Experimentally, W (Im-3m) has a C44 of 160 GPa (bcc), a Poisson's ratio of 0.28 (wire), a longitudinal speed of sound of 5220 m/s (298 K, annealed), a transverse speed of sound of 2870 m/s (bcc) and a Debye temperature of 310 K (bcc, mean value). bcc W was studied in r2SCAN meta-GGA, where its C44 equals 152.0 GPa, its ν (Hill average) equals 0.286, its longitudinal sound speed in the polycrystalline material equals 5.278 km/s, its polycrystalline transverse sound velocity equals 2.887 km/s and its Debye temperature from elastic constants equals 380.6 K.
trigonal VWSSe3 (space group P3m1) (ε_biax = +2% in the (0001) plane) was studied in PBE+D3(BJ), where its calculated E_gap equals 0.00 eV.
Within GGA-PBEsol, rhombohedral Li2TaNbO6 (space group R3) is found to have a cell volume per atom of 10.5 A^3/atom.
Pb3HfSnO7 (space group I4mm) was studied in GGA-PBEsol, where its crystallographic density Dx equals 9.696 g/cm³, its mean nearest-neighbor separation equals 2.154 Å, its a-axis lattice constant equals 4.085 Å, its lattice parameter c equals 21.16 Å and its average distance from the Pb site to the atoms in its nearest-neighbour shell equals 2.827 Å.
tetragonal TiNbN2 (space group I41/amd) was studied in LAK (remark: doubtful: it includes the strain energy of another functional's geometry), where its ΔEf equals -1.44 eV per atom.
Within optB88-vdW, cubic perovskite KPbCl3 is found to have a softest optical mode frequency at q = 0 (negative if unstable) of -63.07 cm^-1.
Within GGA-PBE, tetragonal MgHgZn2Te4 (space group P-4m2) is found to have a bulk elastic modulus of 38 GPa.
Within DFT-LDA, a 2D form of Mg2Cd2I5Cl3 (strained +1% along both in-plane axes) is found to have an electron affinity χ of 4.05 eV.
orthorhombic PbGe9 (space group Imm2) (-4.5% [100] uniaxial strain) was studied in PET-OMAD-S (machine-learned potential), where its cell volume per atom equals 23.8 A^3/atom.
Experiment gives unstrained OsSi (P213) a volume of 13.22 Å³/atom (diffraction). FeSi-type OsSi (ε_biax = +1% in the (111) plane) was studied in GGA-PBEsol, where its cell volume per atom equals 13.5 A^3/atom.
As measured, CuCl (F-43m) has an electron mass of 0.42 m_e (zinc blende). Within GGA-PBE, zinc-blende CuCl (space group F-43m) is found to have an electron band mass of 0.22 m0.
Within PBE+D3(BJ), Al4P3As (space group Amm2) is found to have a mh* (harmonic average over directions) of 0.313 m0, a Voigt–Reuss–Hill shear modulus of 46.75 GPa, a Hill-averaged Young's modulus of 118.3 GPa, a ν (Hill average) of 0.265 and an empirical Vickers hardness estimate of 7.059 GPa.